{"formula": "CaScTaPt2", "sg": "I-4m2", "xc": "DFT (PBEsol)", "volume per atom [Å³ per atom]": 21.2}
{"formula": "Cd4S3Se", "sg": "I4/mmm", "xc": "DFT-LDA", "near-Fermi-level density of states (DOS, window half-width ≈ 0.2 eV) [states/eV per atom]": 0.246}
{"formula": "BaSrBi2S5", "sg": "Cm", "xc": "DD-r²SCANH", "calculated smallest direct gap [eV]": 2.254}
{"formula": "trigonal scandium indium gallium nitride Sc2In3Ga3N8", "sg": "P3m1, no. 156", "xc": "BLYP", "harmonic mean of the directional hole effective masses [m_0]": 0.439}
{"formula": "tetragonal Sc-Au-In compound Sc3AuIn2", "sg": "P4/mmm, no. 123", "xc": "r2SCAN meta-GGA", "remark": "doubtful: two programs disagree under PBEsol", "unit-cell parameter c [Å]": 11.62}
{"formula": "trigonal Ga6N5As", "sg": "P31m, no. 157", "xc": "DFT (PBEsol)", "c13 [GPa]": 78.49, "c33 [GPa]": 319.9, "c44 [GPa]": 73.42, "ν_H": 0.264, "empirically predicted hardness H_V [GPa]": 13.07, "polycrystalline longitudinal elastic wave velocity v_l [km/s]": 6.670}
{"formula": "monoclinic Ti4SiO", "sg": "P2/m, no. 10", "xc": "DFT-LDA", "remark": "without LO-TO splitting", "ω_max(Γ) [cm^-1]": 660}
{"formula": "NbMo2AlC2", "sg": "P63/mmc", "xc": "DFT-LDA", "near-Fermi-level density of states (DOS, window half-width ≈ 0.4 eV) [states/eV per atom]": 0.528}
{"formula": "Ti4IrAu", "sg": "P4/mmm", "xc": "r2SCAN meta-GGA", "product of resistivity and electron mean free path along the c direction [10⁻¹⁶ Ω m²]": 32.15}
{"formula": "chalcopyrite CdSnAs2", "sg": "I-42d, no. 122", "case": "(110) in-plane biaxial strain of +1.6%", "xc": "DFT (PBEsol)", "volume per atom [Å³ per atom]": 28.5}
{"formula": "monoclinic strontium gallium oxide SrGa4O7", "sg": "C2/c, no. 15", "case": "-0.8% axial strain in the [001] direction", "xc": "r2SCAN meta-GGA", "wavenumber of the lowest-lying optical phonon at the Brillouin zone centre (negative if imaginary) [cm^-1]": 73.50}
{"formula": "tetragonal barium iridium antimonide BaIr2Sb2", "sg": "I4/mmm, no. 139", "xc": "DFT (PBEsol)", "volume per atom [Å³ per atom]": 24.1}
{"formula": "trigonal GeSi6C", "sg": "P3m1, no. 156", "case": "(0001) in-plane biaxial strain of +1%", "xc": "PET-MAD-S 1.6 (machine-learned potential)", "wavenumber of the lowest-lying optical phonon at the Brillouin zone centre (negative if imaginary) [cm^-1]": 83.91}
{"formula": "hexagonal lanthanum silver oxide LaAgO2", "sg": "P6_3/mmc, no. 194", "xc": "DFT-LDA", "average electronic part of the relative permittivity": 4.830, "directionally averaged long-wavelength refractive index": 2.198, "n_e − n_o": -0.046}
{"formula": "orthorhombic Ta-Al compound Ta2Al", "sg": "Fmmm, no. 69", "xc": "DFT (PBEsol)", "near-Fermi-level density of states (DOS, window half-width ≈ 0.2 eV) [states/eV per atom]": 0.685, "average band velocity magnitude at E_F [10⁵ m/s]": 4.411, "direction-averaged Drude plasma frequency [eV]": 5.302, "(ρλ)_avg over directions [10⁻¹⁶ Ω m²]": 10.30}
{"formula": "cubic calcium aluminum oxide Ca3AlO", "sg": "Pm-3m, no. 221", "case": "+0.5% axial strain in the [110] direction", "xc": "DFT-LDA", "remark": "doubtful: the k-mesh, or the interpolation on it, may be too coarse; without LO-TO splitting", "ω_max(Γ) [cm^-1]": 313}
{"formula": "trigonal IrTeBr", "sg": "P3m1, no. 156", "xc": "PET-MAD-S 1.6+D3(BJ) (machine-learned potential)", "formation enthalpy [eV per atom]": -0.38}
{"formula": "CsNa2H3", "sg": "Immm", "xc": "DFT (PBEsol)", "static ε_r": 9.5}
{"formula": "tetragonal sodium aluminum fluoride Na2AlF5", "sg": "P4/mmm, no. 123", "xc": "DFT (PBEsol)", "remark": "doubtful: the cell is unstable against strain in DFT", "c11 [GPa]": 63.30, "c12 [GPa]": 4.90, "c13 [GPa]": 9.67, "c33 [GPa]": 154.6, "c44 [GPa]": -9.52}
{"formula": "rhombohedral ZrSeHCl", "sg": "R3m, no. 160", "xc": "rVV10", "maximum zone-centre phonon frequency ω_max of the modelled cell [cm^-1]": 1260}
{"formula": "cubic Cs3SeO4H", "sg": "P-43m, no. 215", "case": "constrained to the Cs3SO4H lattice", "xc": "B1WC", "calculated smallest direct gap [eV]": 3.544}
{"formula": "tetragonal potassium rubidium platinum hydride KRb3Pt2H4", "sg": "P-4m2, no. 115", "xc": "DD-r²SCANH", "calculated smallest direct gap [eV]": 4.023}
{"formula": "tetragonal calcium chromium manganese phosphide CaCrMnP2", "sg": "I-4m2, no. 119", "case": "ε_biax = +3% in the (100) plane, all other strains zero", "xc": "DFT (PBEsol)", "average distance from each atom to its closest neighbor [Å]": 2.437, "shortest Ca nearest-neighbour distance [Å]": 3.068, "longest Ca bond length in the first coordination shell [Å]": 3.278}
{"formula": "orthorhombic Ba4SeTe3", "sg": "Pmmm, no. 47", "case": "P = 4.5 GPa", "xc": "HSE06 hybrid DFT", "calculated smallest direct gap [eV]": 2.127}
{"formula": "V4SiC2P", "sg": "P-6m2", "xc": "PET-OMAD-S (machine-learned potential)", "formation enthalpy [eV per atom]": -0.72}
{"formula": "rhombohedral InSiP", "sg": "R3m, no. 160", "xc": "DFT (PBEsol)", "formation enthalpy [eV per atom]": -0.08}
{"formula": "monoclinic gold indium sulfide AuInS4", "sg": "C2/m, no. 12", "xc": "HSEsol+SOC", "volume per atom [Å³ per atom]": 20.3}
{"formula": "columbite-type SnO2", "case": "(001) in-plane biaxial strain of +1.6%", "xc": "CHGNet 0.3.0 (machine-learned potential)", "strain energy per atom [meV atom⁻¹]": 3.727, "average in-plane normal stress (+ tensile, − compressive) [GPa]": 2.891}
{"formula": "tetragonal Ga7PBi6", "sg": "I-4m2, no. 119", "xc": "MACE-MPA-0 (machine-learned potential)", "remark": "without LO-TO splitting", "ω_max(Γ) [cm^-1]": 269}
{"formula": "Cr2MoVN4", "sg": "P3m1", "case": "+1.6% biaxial strain in the (0001) plane", "xc": "r2SCAN meta-GGA", "near-Fermi-level density of states (DOS, window half-width ≈ 0.2 eV) [states/eV per atom]": 0.535, "strain energy per atom [meV atom⁻¹]": 9.589, "average in-plane normal stress (+ tensile, − compressive) [GPa]": 10.79}
{"formula": "monoclinic barium bismuth tantalum oxide Ba2BiTaO6", "sg": "C2/m, no. 12", "case": "+2% [001] uniaxial strain, lateral dimensions fixed", "experiment": "Ba2BiTaO6 (R-3): band gap 3.2 eV (film, 40 nm, optical absorption)", "xc": "DFT (PBEsol)", "calculated E_gap [eV]": 2.32}
{"formula": "orthorhombic Sc-Ni-Ga compound ScNi4Ga", "sg": "Cmmm, no. 65", "xc": "DFT-LDA", "wavenumber of the lowest-lying optical phonon at the Brillouin zone centre (negative if imaginary) [cm^-1]": 68.15}